{"compound": "WC-type MoP", "method": "HSE06", "V/N [Å^3/atom]": 14.1, "measured": "volume = 14.35 Å³/atom (diffraction)"}
{"compound": "Au4Mo", "space_group": "C2/m, no. 12", "method": "PBEsol", "V/N [Å^3/atom]": 16.7}
{"compound": "MnLiKCl6", "space_group": "P312, no. 149", "method": "PBEsol", "V/N [Å^3/atom]": 25.6}
{"compound": "Al5GaNP3As2", "space_group": "Pm", "method": "PBEsol+D3(BJ)", "V/N [Å^3/atom]": 19.0}